Calculated properties

Rb2PbCl6 [P-3m1] | HSE06 | ρ_calc 3.387 g cm⁻³ | mean nearest-neighbour distance 2.755 angstrom | lattice parameter a 7.294 angstrom | lattice parameter c 6.287 angstrom | mean bond length between the Rb site and its 12 nearest neighbours 3.720 angstrom
Mg2 Se3 Sn2 Te1 [Cm, No. 8], -3% (100) biaxial strain | PET-OMat-S (machine-learned potential) | strain energy E_s 8.966 meV atom⁻¹ | mean biaxial stress (tension positive) -1.861 GPa
Bi2 O3 [R3̄c, No. 167] | r²SCAN (remark: doubtful) | cell volume per atom 16.2 A^3/atom; vs observed: Bi2 O3 (P-421c): volume 16.88 Å³/atom (diffraction)
ordered Cd₀.₅Hg₀.₅S [P4̄m2, No. 115] | optB88-vdW (remark: without LO-TO splitting) | highest Γ-point phonon frequency 279 cm⁻¹
Ba2AuO2Cl [R-3m], -1% biaxial strain in the (11-20) plane | MACE-MPA-0 (machine-learned potential) | cell volume per atom 27.0 A^3/atom
Li2 S3 Si1 [Cmc2₁, No. 36], at 2 GPa | WC | cell volume per atom 18.6 A^3/atom
Fr1 O2 Y1 [P6₃/mmc, No. 194] | PBEsol | bulk modulus K 87 GPa
cubic NaTaO₃ | r²SCAN | cell volume per atom 12.3 A^3/atom; vs observed: volume 12.15 Å³/atom (diffraction)
As4 Ga4 Mg1 Se1 [R3m, No. 160] | HSE06 | ρ_calc 4.793 g cm⁻³ | mean nearest-neighbour distance 2.471 angstrom | lattice parameter a 4.038 angstrom | lattice parameter c 50.17 angstrom | mean bond length between the Ga site and its 4 nearest neighbours 2.467 angstrom
Pd [Fm-3m] | PET-OMAD-S (machine-learned potential) | bulk modulus K 206 GPa; vs observed: bulk modulus 182 GPa (293 K)
Bi1 F6 Ni1 Rb1 [P3, No. 143] | HSE06 (remark: without LO-TO splitting) | highest Γ-point phonon frequency 441 cm⁻¹
Mo1 Nb3 Ni3 Ru3 W2 [P1̄, No. 2] | r²SCAN | enthalpy of formation -0.08 eV/atom
Al1 Au1 Zr1 [P6₃/mmc, No. 194], +1.5% axial strain in the [112̄0] direction | PBEsol | lowest zone-centre optic mode frequency (negative when imaginary) -30.55 cm⁻¹
Ag1 Li1 Sb2 Sr2 [P6̄m2, No. 187] | r2SCAN+D4 | cell volume per atom 28.1 A^3/atom
Al1 Rh2 Ta1 [P4/mmm, No. 123] | HSE06 | density of states within about 0.2 eV of the Fermi energy 0.384 states/eV per atom | mean Fermi velocity ⟨v_F⟩ 7.547 10⁵ m/s
Cu2ZnSnS4 [P-42m] | WC | cell volume per atom 19.8 A^3/atom; vs observed: Cu2ZnSnS4 (I-4): volume 20.02 Å³/atom (293 K, diffraction)
Br6 K2 La1 Rb1 [R3, No. 146], ε_biax = +1% in the (0001) plane, all other strains zero | PBEsol | static k value 5.9
IrRhZnAl [F-43m], -0.8% biaxial strain in the (110) plane | OFR2 | cell volume per atom 13.1 A^3/atom
Ag1 Ge1 In1 Se4 [I4̄, No. 82], +1.5% axial strain in the [001] direction | r²SCAN | calculated electronic band gap 1.34 eV; vs observed: unstrained Ag1 Ge1 In1 Se4 (tetragonal): band gap 1.58 eV
Cr1 Mo2 Pt8 W1 [I4/mmm, No. 139] | HSE06 (remark: doubtful: the cell and its end members may not have kept one structure) | alloy formation enthalpy from the P4/mmm parent compounds WMoPt₄ and CrMoPt₄ -103.1 meV atom⁻¹
Cu2 Ga1 In1 Se4 [I4̄, No. 82] | rVV10 (remark: doubtful: it includes the strain energy of another functional's geometry) | enthalpy of formation -0.41 eV/atom
Pb2 S1 Sn1 Te2 [Imm2, No. 44] | HSE06 | ρ_calc 7.249 g cm⁻³ | mean nearest-neighbour distance 3.026 angstrom | average distance from S to its 6 nearest neighbors 3.045 angstrom
B2 C1 Ir2 La1 [I4/mmm, No. 139] | vdW-DF3-opt1 | density of states within about 0.2 eV of the Fermi energy 0.395 states/eV per atom
Hg2 Sn2 Sr1 [I4/mmm, No. 139] | OFR2 | density of states within about 0.2 eV of the Fermi energy 0.273 states/eV per atom